{"formula": "LiB12", "sg": "I-42m", "case": "spin-orbit: if heavy", "xc": "isotropic Eliashberg theory in r2SCAN", "superconducting temperature by isotropic Eliashberg theory in r2SCAN, with any correction for spin-orbit coupling [K]": 55.9}
{"formula": "WMoO6", "sg": "P21/c", "xc": "r2SCAN+U", "volume [Å³ per atom]": 13.3}
{"formula": "Fe5O6", "sg": "P21/c", "xc": "r2SCAN+U", "net magnetic moment [μB per atom]": 0.00}
{"formula": "Hf2MoO6", "sg": "P-1", "xc": "Boltzmann equation in r2SCAN+U", "remark": "without scattering by spins", "ratio of the best direction's lattice thermal conductivity to the worst's at 300 K by the Boltzmann equation in r2SCAN+U": 1.67, "lattice thermal conductivity in its worst direction at 300 K by the Boltzmann equation in r2SCAN+U [W/(m K)]": 15.01, "mean lattice thermal conductivity at 300 K by the Boltzmann equation in r2SCAN+U [W/(m K)]": 19.37}
{"formula": "ScGa7N8", "sg": "Cm", "xc": "r2SCAN", "shear modulus [GPa]": 95, "Young's modulus [GPa]": 244}
{"formula": "vaterite LuBO3", "sg": "C2/c", "xc": "r2SCAN", "bulk modulus [GPa]": 188}
{"formula": "Zr6ON2", "sg": "Pnnm", "case": "(120) slab", "xc": "r2SCAN", "surface energy [J/m²]": 1.82}
{"formula": "Cu7S3Cl4", "sg": "Cm", "xc": "r2SCAN", "formation energy [eV per atom]": -0.48}
{"formula": "LaYTe4S2", "sg": "Amm2", "xc": "r2SCAN+rVV10", "calculated band gap [eV]": 0.00}
{"formula": "Ag4SbPS6", "sg": "Cm", "xc": "r2SCAN", "density [g/cm³]": 4.79, "energy above competing phases [meV/atom]": 39, "cohesive energy [eV/atom]": 3.15}
{"formula": "GaSbTe", "sg": "R-3m", "xc": "HSE06", "calculated band gap [eV]": 0.24}
{"formula": "KNa3CaFe3(PO4)4", "sg": "Pm", "xc": "r2SCAN", "density [g/cm³]": 3.53, "energy above competing phases [meV/atom]": 58, "cohesive energy [eV/atom]": 5.13}
{"formula": "Ca4PbTe5", "sg": "R-3m", "xc": "Meep, on r2SCAN+rVV10 with the gap of HSE06", "wire-grid extinction ratio at 248 nm [dB]": 26.5, "wire-grid transmittance at 248 nm [%]": 46}
{"formula": "ZrRuTe", "sg": "F-43m", "xc": "DD-RSH-CAM with spin-orbit coupling", "calculated band gap [eV]": 1.62}
{"formula": "ScHf2N3", "sg": "P63mc", "case": "spin-orbit: if heavy", "xc": "the Boltzmann equation for a metal (r2SCAN, scaled by Ziman's formula, with PBEsol's spin-orbit correction)", "phonon-limited resistivity at 77 K by Ziman's formula [μΩ cm]": 2.05}
{"formula": "Dy2Sn2O7", "sg": "Fd-3m", "case": "temperature: 300", "xc": "Boltzmann equation in PET-OMat, on a structure that the potential relaxed and DFT didn't", "mean lattice thermal conductivity at 300 K by the Boltzmann equation in a learned potential [W/(m K)]": 2.49, "lattice thermal conductivity in its best direction at 300 K by the Boltzmann equation in a learned potential [W/(m K)]": 2.49, "lattice thermal conductivity in its worst direction at 300 K by the Boltzmann equation in a learned potential [W/(m K)]": 2.49, "ratio of the best direction's lattice thermal conductivity to the worst's at 300 K by the Boltzmann equation in a learned potential": 1.00, "mean lattice thermal conductivity with one isotope of each element at 300 K by the Boltzmann equation in a learned potential [W/(m K)]": 2.50, "mean width of the phonons, as a share of their frequency, at 300 K by the Boltzmann equation in a learned potential [%]": 4.65}
{"formula": "BeIrSbSe2", "sg": "Pca21", "xc": "r2SCAN+rVV10", "bulk modulus [GPa]": 116}
{"formula": "Fe2Ni3Cu", "sg": "Cmmm", "case": "(100) slab", "xc": "r2SCAN", "surface energy [J/m²]": 2.23}
{"formula": "V2SiO5", "sg": "Fddd", "xc": "r2SCAN+U", "largest atomic moment [μB]": 1.48, "magnetisation [T]": 0.00, "lead of parallel spins over the best other order [meV per magnetic atom]": -101}
{"formula": "Ca3LaSb3", "sg": "P213", "xc": "HSEsol", "static dielectric constant": 22.6}
{"formula": "Li2YCu2Te4", "sg": "P-3m1", "case": "gap: HSE06, wavelength: 248, period: 100, width: 30, height: 150", "xc": "r2SCAN, with independent particles", "film's refractive index n at 248 nm": 2.81, "film's extinction coefficient k at 248 nm": 2.07}
{"formula": "CaFe2O4-type SrY2O4", "xc": "r2SCAN+rVV10", "net magnetic moment [μB per atom]": 0.00}
{"formula": "pyrochlore Nd2Sn2O7", "xc": "GW (G₀W₀@r2SCAN)", "remark": "4f levels left out", "calculated band gap [eV]": 4.99, "lab value": "band gap 3.5 eV (pyrochlore)"}
{"formula": "ZrTaB4", "sg": "P6/mmm", "case": "(10-13) slab", "xc": "r2SCAN", "surface energy [J/m²]": 2.66}
{"formula": "CaLaAgSe3", "sg": "Pnma", "xc": "r2SCAN", "volume [Å³ per atom]": 25.6}
{"formula": "Ta2Se", "sg": "P4/nmm", "xc": "r2SCAN", "volume [Å³ per atom]": 19.5, "lab value": "volume 18.67 Å³/atom (diffraction)"}
{"formula": "Bi4AsO4Te", "sg": "Cmmm", "xc": "Meep, on r2SCAN", "contrast of the mask's dense lines [%]": 93.2, "mask's difference in best focus between two pitches [nm]": 11.2}
{"formula": "Zn3BeAl8O16", "sg": "P63mc", "case": "(0001) slab", "xc": "r2SCAN", "remark": "may be polar", "surface energy [J/m²]": 2.06}
{"formula": "HfS", "sg": "P63/mmc", "xc": "r2SCAN", "volume [Å³ per atom]": 17.4}
{"formula": "SnSi2O6", "sg": "C2/c", "xc": "G₀W₀@r2SCAN (with r2SCAN's spin-orbit coupling added)", "calculated least direct gap by G0W0 with spin-orbit coupling [eV]": 6.78, "calculated excess of the least direct gap over the band gap by G0W0 with spin-orbit coupling [eV]": 0.07}
{"formula": "TlBaLaSc2Se2S4", "sg": "P-1", "xc": "HSE06", "lattice thermal conductivity along a at 300 K by the Boltzmann equation in HSE06 [W/(m K)]": 0.78, "lattice thermal conductivity along b at 300 K by the Boltzmann equation in HSE06 [W/(m K)]": 0.83, "lattice thermal conductivity along c at 300 K by the Boltzmann equation in HSE06 [W/(m K)]": 0.71, "free path beyond which half of the heat is carried at 300 K by the Boltzmann equation in HSE06 [nm]": 21.3, "mean lattice thermal conductivity with one isotope of each element at 300 K by the Boltzmann equation in HSE06 [W/(m K)]": 0.79, "share of the heat-carrying phonons' scattering that is by four-phonon collisions at 300 K by the Boltzmann equation in HSE06 [%]": 9.5}
{"formula": "Zn2GaTaN4", "sg": "I-4", "case": "(100) slab", "xc": "r2SCAN", "surface energy [J/m²]": 2.44}